{"formula": "MgLa2Rh3Ga4", "sg": "P-4m2", "xc": "GGA-PBEsol", "volume [Å³ per atom]": 19}
{"formula": "Al₃NiTa₂", "sg": "R-3m, rhombohedral", "xc": "BEEF-vdW", "volume [Å³ per atom]": 15}
{"formula": "CuSc₅Se₈", "sg": "F-43m, cubic", "xc": "GGA-PBEsol", "volume [Å³ per atom]": 24}
{"formula": "MgYZn", "sg": "P-62m", "xc": "GGA-PBEsol", "volume [Å³ per atom]": 22}
{"formula": "Ge₂Mn", "sg": "Fmmm, orthorhombic", "xc": "GGA-PBEsol", "volume [Å³ per atom]": 13}
{"formula": "NbS₃Te₃W₂", "sg": "Cm, monoclinic", "xc": "r²SCAN+D3(BJ)", "volume [Å³ per atom]": 23}
{"formula": "HfI₂Se₂", "sg": "P-1, triclinic", "xc": "r²SCAN+D3(BJ)", "volume [Å³ per atom]": 32}
{"formula": "GeS2", "sg": "P21/c", "xc": "LDA", "volume [Å³ per atom]": 22, "experiment": "GeS2 (I-42d): volume = 22.88 Å³/atom (diffraction)"}
{"formula": "MgNiO₂", "sg": "P-6m2, hexagonal", "xc": "GGA-PBEsol", "remark": "doubtful", "volume [Å³ per atom]": 10}
{"formula": "Co2NiGa3", "sg": "P-3m1", "xc": "SevenNet-0 (machine-learned potential)", "volume [Å³ per atom]": 12}
{"formula": "AgCdCuGeS₂Se₂", "sg": "C2, monoclinic", "xc": "PET-OMat-S (machine-learned potential)", "volume [Å³ per atom]": 24}
{"formula": "HfSSe₉Sn₄", "sg": "Cm, monoclinic", "xc": "rVV10", "volume [Å³ per atom]": 27}
{"formula": "IrCo4Ag3", "sg": "P3m1", "xc": "GGA-PBEsol", "volume [Å³ per atom]": 13}
{"formula": "O₂V(R)", "xc": "GGA-PBEsol", "volume [Å³ per atom]": 10, "experiment": "volume = 9.77 Å³/atom (diffraction)"}
{"formula": "Co₂Cu₂Se₈SnTi", "sg": "C2/m, monoclinic", "xc": "HSE", "volume [Å³ per atom]": 20}
{"formula": "Ba₃PoSe₂", "sg": "P-3m1, trigonal", "xc": "HSE", "volume [Å³ per atom]": 40}
{"formula": "Ba4Zn3Al", "sg": "Pmm2", "xc": "GGA-PBEsol", "volume [Å³ per atom]": 33}
{"formula": "Al₂CuSc₃", "sg": "P4/mmm, tetragonal", "xc": "PET-OMat-S (machine-learned potential)", "volume [Å³ per atom]": 19}
{"formula": "Ta5Nb3Co", "sg": "Imm2", "xc": "r²SCAN", "volume [Å³ per atom]": 17}
{"formula": "ordered TiIrSi₀.₅Ge₀.₅", "sg": "Pmn2₁, orthorhombic", "xc": "HSE12", "volume [Å³ per atom]": 15}
{"formula": "MoV₃", "sg": "Fm-3m, cubic", "xc": "r²SCAN", "volume [Å³ per atom]": 14}
{"formula": "Ag₂S₆TiV₂", "sg": "C2/m, monoclinic", "xc": "r²SCAN", "volume [Å³ per atom]": 20}
{"formula": "AlSiSrZn₂", "sg": "C2, monoclinic", "xc": "GGA-PBEsol", "volume [Å³ per atom]": 19}
{"formula": "SnPbGe6Se6Te2", "sg": "Pm", "xc": "r²SCAN", "volume [Å³ per atom]": 26}